First-principles data

With r2SCAN+D3(BJ), we obtain for AsSe in P2_1/c, No. 14 an average volume per atom of 26.8 A^3/atom. Experiment gives AsSe (P21/c) a volume of 26.63 Å³/atom (diffraction).
Calculations on Hf2ZrNi4Si4 in Immm, No. 71 (-1% uniaxial strain along [001]) with HSE yield an average volume per atom of 13.8 A^3/atom.
With r²SCAN, we obtain for In3AsSb2 in P-3m1, No. 164 (+0.8% uniaxial strain along [0001]) an average volume per atom of 26.5 A^3/atom.
With LDA, we obtain for CaPb2S3 in I4/mmm, No. 139 an average volume per atom of 24.0 A^3/atom.
With GGA-PBEsol, we obtain for Hf3GeO in Cmcm, No. 63 an average volume per atom of 15.7 A^3/atom.
With rSCAN, we obtain for Al3NiRu in P3m1 an average volume per atom of 14.5 A^3/atom.
With r2SCAN+rVV10, we obtain for COS in R3m, No. 160 (-1% biaxial strain in the (10-10) plane) an average volume per atom of 19.5 A^3/atom.
With WC, we obtain for Pb3CaO4 in Cmmm, No. 65 an average volume per atom of 16.6 A^3/atom.